[PBEsol] chalcopyrite CuInSe2 [I-42d, no. 122], (110) surface plane, 10.2 Å thick: IP = 5.0 eV [measured: CuInSe2 (I-42d): ionisation energy 5.65 eV (single crystal, (011) face, photoelectron spectroscopy)]
[r2SCAN] Bi2Te3 [R-3m, no. 166], atomically thin sheet, 2-layer slab: IP = 5.1 eV [measured: Bi2Te3 (R-3m): ionisation energy 5.3 eV (photoemission threshold)]
[HSE06@PBE] ordered Hf0.5Zr0.5O2 [I41/a, no. 88], (110) surface plane, 3.6 Å thick: IP = 7.3 eV
[r2SCAN] HfO2 [P42/nmc], (100) surface, 9.0 Å film: IP = 5.3 eV
[optB86b-vdW] Bi3SbTe6, atomically thin sheet: IP = 5.4 eV
[PBEsol] MgO2 [R-3m, no. 166], (11-20) surface plane, 6.3 Å thick: IP = 4.8 eV
[LDA] rhombohedral MoS2, atomically thin sheet, 1-layer slab: IP = 6.0 eV [measured: MoS2 (2H monolayer, P63/mmc): ionisation energy 6.02 eV (monolayer, UPS)]
[PBEsol] O2Ti(B) [C2/m, no. 12], (100) surface plane, 5.8 Å thick (remark: doubtful: a label or description may not fit the structure that was computed): IP = 6.1 eV [measured: TiO2 (phase not stated): ionisation energy 7.3 eV]
[WC] ordered AlTe0.5Se0.5, atomically thin sheet (remark: doubtful): IP = 5.1 eV
[HSE06@PBE] monoclinic GaAlO3 [C2/m], (100) surface, 5.9 Å film: IP = 8.6 eV
[HSE06@PBE] zinc-blende SeZn [F-43m, no. 216], (110) surface plane, 11.9 Å thick: IP = 6.3 eV [measured: ionisation energy 6.82 eV ((110) face)]
[PBE+D3(BJ)] ordered Sn0.75Ge0.25 [P3m1, no. 156], (11-20) surface plane, film thickness: 9.1 Å, termination: H: IP = 4.8 eV
[LAK] AlGa5Se6, sheet (remark: doubtful): IP = 6.1 eV
[optB88-vdW] BN [P-6m2, no. 187], atomically thin sheet, 4-layer slab (remark: doubtful): IP = 6.1 eV
[HSE06] MnNiCl4, In substituting for Mn in a sheet, 25% In: IP = 4.5 eV
[PBE+D3(BJ)] ordered K0.8Na0.2Cl [C2/m, no. 12], (100) surface plane, 12.8 Å thick: IP = 4.8 eV